Computed values

Compound, Space group, System, Functional, Theoretical band-gap energy [eV], expt.
orthorhombic copper indium hafnium sulfide CuInHfS₃, "Cmcm, #63", -, GW (G0W0@r²SCAN), 1.72, -
hexagonal barium indium rhodium oxide Ba₃InRh₂O₉, "P6₃/mmc, #194", -, HSE06 hybrid DFT, 0.80, -
Cs2NaPuCl6, Fm-3m, -, HSE06 hybrid DFT, 3.71, -
α-Li2IrO3, C2/m, -, "r²SCAN, corrected for spin-orbit coupling", 0.52, band gap = 0.34 eV (optical conductivity onset)
trigonal rubidium lithium bismuth fluoride RbLiBiF₆, "P3̄1c, #163", -, HSE06 hybrid DFT, 1.47, -
tetragonal AlCu₂BS₄, "I4̄, #82", -, GW (G0W0@r²SCAN), 3.20, -
chalcopyrite GaCuTe₂, "I4̄2d, #122", geometry from r2SCAN plus rVV10 nonlocal correlation, "G0W0@r²SCAN, plus r²SCAN's shift by spin-orbit coupling", 1.23, band gap = 1.24 eV (chalcopyrite)
Cu2InGaTe4, I-4, -, GW (G0W0@r²SCAN), 1.20, "Cu2InGaTe4 (alloy, I-42d): band gap = 1.27 eV (film, optical absorption)"
monoclinic thallium magnesium neptunium selenide Tl₃Mg₂NpSe₆, "C2/m, #12", -, HSE06 hybrid DFT, 0.38, -
CuN3, I41/a, on the r2SCAN structure, G0W0@r²SCAN, 2.79, band gap = 4.17 eV
tetragonal CuLaOSe, "P4/nmm, #129", single point on the r2SCAN geometry, G0W0@r²SCAN, 2.82, band gap = 2.8 eV (direct)
BaV2O5(SeO3), Pnma, on the r2SCAN structure, G0W0@PBE, 3.51, "band gap = 2.13 eV (powder, UV-vis diffuse reflectance)"
monoclinic EuCuC₂O₆, "C2/c, #15", -, HSE06 hybrid DFT, 0.22, -
tetragonal yttrium palladium oxide Y₄Pd₂O, "I4/mmm, #139", -, r2SCAN meta-GGA, 0.00, -
rhombohedral Ba₂Mg₆RhZn intermetallic, "R3̄m, #166", -, r2SCAN meta-GGA, 0.00, -
huntite-type LaSc₃B₄O₁₂, -, -, GW (G0W0@r²SCAN), 7.49, -